First-principles data

MoSnS4 (space group #187) | optB88-vdW | E_form -0.53 eV per atom
CdSe (cadmium selenide), nanosheet | DFT-LDA | lowest Γ-point phonon frequency excluding acoustic modes (imaginary reported as negative) 80.01 cm-1
NaCl-type tin antimonide | SCAN | atomic volume 28.5 Å3/atom [experiment: volume 28.79 Å³/atom (diffraction)]
InGaAl4N6 (space group #156), +2.4% biaxial strain in the (11-20) plane, other dimensions held | DFT (PBEsol) | mean NN distance 1.946 Å | shortest Al nearest-neighbour distance 1.908 Å | longest Al bond length in the first coordination shell 1.966 Å
YLuAl2O6 (space group I-42m) | DFT (PBEsol) | E_form -3.52 eV per atom
Ba2ZrTiO6 (space group P4mm), -1% uniaxial strain along [100] | GLLB-SC | calculated band gap 4.89 eV [experiment: unstrained Ba2ZrTiO6 (alloy, Pm-3m): band gap 3.3 eV (diffuse reflectance)]
Sc2Ti2O7 (space group #227) | mBJ | average electron effective mass 1.24 m₀
Ag2NiSn (space group #25) | DFT (PBEsol) | D(E) averaged from about 0.2 eV below to about 0.2 eV above EF 0.482 states/eV per atom
Zr3AlN (space group Cmcm) | DFT (PBEsol) | D(E) averaged from about 0.2 eV below to about 0.2 eV above EF 0.605 states/eV per atom
YAlBN3 (space group #156) | r2SCAN meta-GGA | calculated band gap 1.94 eV
Pt3Se4Te2 (space group P3m1), +1% biaxial strain in the (0001) plane | DFT-LDA | D(E) averaged from about 0.2 eV below to about 0.2 eV above EF 0.349 states/eV per atom
Mg2SSe (space group #115) | DFT (PBE) | lowest Γ-point phonon frequency excluding acoustic modes (imaginary reported as negative) 104.4 cm-1
MgHgTe10 (space group C2/m), at 1 GPa | DFT (PBEsol) | D(E) averaged from about 0.4 eV below to about 0.4 eV above EF 0.345 states/eV per atom
VS2 (space group Imma) | PBE+D3(BJ) | D(E) averaged from about 0.2 eV below to about 0.2 eV above EF 0.345 states/eV per atom | electron spin polarization in an energy window around EF 82.68 % | maximum spin magnetic moment on a single atom 0.935 μB
Mg2Zn2Si4P3N5 (space group P1) | DFT (PBE) | hole effective mass mh* harmonically averaged over directions 1.867 m₀
Hf2Ti3B2C3 (space group #8) | DFT-LDA | D(E) averaged from about 0.2 eV below to about 0.2 eV above EF 0.307 states/eV per atom
Tb7Ni4Sn13 (space group P4/m) | DFT (PBE) | E_form -0.57 eV per atom
W3Fe20C6 (space group Fm-3m) | DFT (PBE) | cell length a 10.50 Å
MgO (space group Fm-3m), +0.75% uniaxial strain along [110] | GLLB-SC | average electron effective mass 0.40 m₀
Ta5Nb (space group #10) | DFT (PBE) | D(E) averaged from about 0.2 eV below to about 0.2 eV above EF 1.329 states/eV per atom
Co3Cu2 (space group #12), +0.8% biaxial strain in the (100) plane | MEAM (force field) | atomic volume 11.7 Å3/atom
GaB2N3 (space group #187) | rev-vdW-DF2 | atomic volume 10.9 Å3/atom
AgCaLaTeO6 (space group F-43m) | MACE-MPA-0 (machine-learned potential) | lowest Γ-point phonon frequency excluding acoustic modes (imaginary reported as negative) -257.3 cm-1
LaLuAl2O6 (space group #51), Pmma order with 33% unlike pairs | DFT (PBE) | mass density 7.247 g/cm3 | mean NN distance 1.982 Å | cell length a 5.297 Å | cell parameter along the b axis 7.572 Å | c-axis lattice parameter 5.300 Å